First-principles data

CoFe<sub>2</sub>Ni (space group P3m1), keeping the CoPd<sub>2</sub>Ni lattice by LDA => calculated band gap 0.00 eV
IrNi<sub>7</sub>Si<sub>8</sub> (space group Cm), 2 GPa by GGA-PBEsol => longest distance from Si to its first shell of neighbours 2.703 Å, change in volume -1.018 %
wurtzite GaAs by GGA-PBE => lowest optical phonon at the zone centre (negative if imaginary) 54.91 cm⁻¹
ordered Ta<sub>1.5</sub>Nb<sub>0.5</sub>O<sub>5</sub> (space group Pm) by GGA-PBE => volume 14.1 Å³/atom
Rb2NiP2 (space group Cmcm) by GGA-PBE => largest spin moment on one atom 0.000 μB
4H-GeC, P63mc starting geometry (form 2) by GGA-PBEsol => volume 11.9 Å³/atom
Li4Cu2GeSb (space group P-4m2), +3.6% biaxial strain in the (100) plane by GGA-PBE => density of states within about 0.2 eV of the Fermi level 0.214 states/eV per atom, energy relative to the unstrained cell 13.91 meV/atom, mean in-plane stress, positive in tension 3.988 GPa
Cs<sub>2</sub>NaInCl<sub>6</sub> (space group P4/mmm), 8 GPa by GGA-PBEsol => calculated band gap 2.72 eV; vs experiment: Cs2NaInCl6 (Fm-3m) at ambient pressure: optical gap = 4.9 eV (powder, UV-vis absorption)
LiGaSSe (space group P-3m1) by PET-MAD-S 1.6 (machine-learned potential) (remark: doubtful: it includes the strain energy of another functional's geometry) => energy of formation -0.29 eV/atom
CSi<sub>7</sub> (space group P-4m2) by GFN1-xTB (tight binding) => bulk modulus 106 GPa
ordered In<sub>0.4</sub>Ga<sub>0.6</sub>Sb (space group I-4m2) by PET-OMat-S+D3(BJ) (machine-learned potential) => shear modulus (Hill average) 23.26 GPa, Young's modulus (Hill average) 59.70 GPa, elastic constant C11 81.29 GPa, elastic constant C12 20.57 GPa, elastic constant C13 36.18 GPa, elastic constant C33 64.85 GPa
ordered Sc<sub>0.5</sub>Al<sub>0.5</sub>N (space group R3m), keeping the GaAlN<sub>2</sub> lattice by PET-OMat-S (machine-learned potential) => lowest optical phonon at the zone centre (negative if imaginary) 156.8 cm⁻¹
ScCu<sub>3</sub>Se<sub>3</sub> (space group R-3), -1.5% (0001) biaxial strain by vdW-DF-cx => mean electron mass 0.25 m_e
LiBaTiNbO<sub>6</sub> (space group F-43m) by GGA-PBEsol (remark: without LO-TO splitting) => top optical phonon 849 cm-1
demicheleite-(Br) (BiSBr) (space group Pnma) by r²SCAN+rVV10 => calculated band gap 2.20 eV; vs experiment: band gap = 1.88 eV (SbSI type)
GaP (space group R-3m), +3.6% (0001) biaxial strain by GW (G₀W₀@PBE) => calculated smallest direct gap 1.256 eV; vs experiment: unstrained GaP (F-43m): smallest direct gap = 2.76 eV (E0 transition)